{"compound": "PtZr2H2", "space_group": "I4/mmm", "method": "LDA", "cell volume per atom [Å^3/atom]": 12.4}
{"compound": "ZnRhIrSi", "space_group": "F-43m", "method": "HSE06", "cell volume per atom [Å^3/atom]": 12.9}
{"compound": "La3SrBa2N3O3", "space_group": "Cm", "method": "vdW-DF2", "cell volume per atom [Å^3/atom]": 20.8}
{"compound": "Al3AgMn2", "space_group": "P4/mmm", "method": "PBEsol", "cell volume per atom [Å^3/atom]": 13.7}
{"compound": "Al2Mn2YC", "space_group": "P4/mmm", "method": "r2SCAN", "remark": "doubtful", "cell volume per atom [Å^3/atom]": 14.3}
{"compound": "CMo2", "space_group": "P-3m1", "system": "biaxial ε_∥ = -0.75%, (10-10) plane", "method": "WC", "cell volume per atom [Å^3/atom]": 12.3}
{"compound": "BaCdSn", "space_group": "Imm2", "method": "r2SCAN", "cell volume per atom [Å^3/atom]": 32.1}
{"compound": "zinc-blende ZnS", "space_group": "F-43m", "system": "biaxial ε_∥ = -0.5%, (111) plane", "lab value": "unstrained ZnS (F-43m): volume = 20.51 Å³/atom (diffraction)", "method": "MS-PBEl", "cell volume per atom [Å^3/atom]": 20.0}
{"compound": "MgZn2Cl6", "space_group": "C2/m", "method": "r²SCAN+D3(BJ)", "cell volume per atom [Å^3/atom]": 21.4}
{"compound": "Sn2Pb2SSe3", "space_group": "Pmm2", "method": "r2SCAN", "cell volume per atom [Å^3/atom]": 28.0}
{"compound": "Ta4Ti", "space_group": "R-3m", "method": "PBEsol", "cell volume per atom [Å^3/atom]": 17.4}
{"compound": "BeCaBaSb2", "space_group": "Cmc21", "system": "biaxial ε_∥ = +1.6%, (100) plane", "method": "PET-OMat-S (machine-learned potential)", "cell volume per atom [Å^3/atom]": 31.0}
{"compound": "GaCu2Rh", "space_group": "P4/mmm", "system": "+2% uniaxial strain parallel to [110]", "method": "r2SCAN", "cell volume per atom [Å^3/atom]": 12.8}
{"compound": "PbHf2C", "space_group": "P63/mmc", "method": "HSE06", "cell volume per atom [Å^3/atom]": 17.9}
{"compound": "ScKS2", "space_group": "R-3m", "lab value": "volume = 22.76 Å³/atom (292 K, diffraction)", "method": "r2SCAN", "cell volume per atom [Å^3/atom]": 23.0}
{"compound": "TaScO4", "space_group": "I-4m2", "system": "-0.75% uniaxial strain parallel to [001]", "method": "OFR2", "cell volume per atom [Å^3/atom]": 13.1}
{"compound": "AlGa2Ni2", "space_group": "P-3m1", "system": "biaxial ε_∥ = -0.5%, (0001) plane", "method": "PET-OMAD-S (machine-learned potential)", "cell volume per atom [Å^3/atom]": 13.3}
{"compound": "alpha-YC2", "system": "+2% uniaxial strain parallel to [110]", "lab value": "unstrained YC2 (I4/mmm): volume = 13.95 Å³/atom (diffraction)", "method": "HSE06", "cell volume per atom [Å^3/atom]": 14.0}
{"compound": "TaPd2", "space_group": "Immm", "system": "-0.75% biaxial strain in the (100) plane", "lab value": "unstrained TaPd2 (Immm): volume = 15.36 Å³/atom (diffraction)", "method": "SevenNet-l3i5 (machine-learned potential)", "cell volume per atom [Å^3/atom]": 15.9}
{"compound": "Mg2SnGeO6", "space_group": "R3", "method": "r2SCAN", "cell volume per atom [Å^3/atom]": 10.5}
{"compound": "YSeI", "space_group": "Pmmn", "system": "biaxial ε_∥ = -2%, (001) plane", "method": "r²SCAN+D3(BJ)", "cell volume per atom [Å^3/atom]": 35.0}
{"compound": "Ba4N2HI", "space_group": "R-3m", "system": "+2.25% uniaxial strain parallel to [0001]", "method": "PET-MAD-S 1.6 (machine-learned potential)", "cell volume per atom [Å^3/atom]": 28.1}
{"compound": "GaLiSe2", "space_group": "I-42d", "lab value": "GaLiSe2 (Pna21): volume = 22.98 Å³/atom (diffraction)", "method": "rev-vdW-DF2", "cell volume per atom [Å^3/atom]": 23.8}
{"compound": "VPt", "space_group": "P4/mmm", "system": "+2% biaxial strain in the (001) plane", "lab value": "unstrained VPt (P4/mmm): volume = 14.08 Å³/atom (diffraction)", "method": "LAK", "cell volume per atom [Å^3/atom]": 14.8}